Simulation summary

Formula  Symmetry  Theory  Result  lab value
KAgHgBr6  P1, #1  r2SCAN+rVV10 shifted to the HSE06 gap  computed onset above band gap 0.08 eV; onset of direct absorption at 10 per μm 2.70 eV; direct absorption at 589 nm 0.00 per μm; efficiency of an ideal solar cell 0.5 μm thick by direct absorption 9.4 %  -
RuIn3  P42/mnm, #136  GW (G₀W₀@r2SCAN)  computed least direct gap 0.90 eV; quasiparticle weight at valence top 0.76; quasiparticle weight at conduction bottom 0.75; computed band gap with spin-orbit coupling 0.49 eV; computed least direct gap with spin-orbit coupling 0.90 eV  -
Cs2RbFe(CN)6  P21/c  r2SCAN  net moment 0.06 μB per atom  -
InGaTe3  P21/c, #14  r2SCAN+rVV10  energy of formation -0.36 eV per atom  -
MgHf4InN2  P-6m2, #187  r2SCAN  absorption of a small sphere in water (400 to 700 nm) 16 μm²/μm³; absorption of a small sphere in water (700 to 1350 nm) 5.8 μm²/μm³  -
Fe3S4  P-1, #2  r2SCAN  net moment 0.53 μB per atom  Fe3S4 (Fd-3m): saturation moment per atom = 0.5343 μB (powder, 5 K, magnetometry)
La2MnNi9  Cmmm  r2SCAN  site moments (La) -0.09 μB; site moments (Mn) 3.59 μB  -
Cs2PoBr4Cl2  I4/mmm  r2SCAN+rVV10  volume 35.0 Å³ per atom  -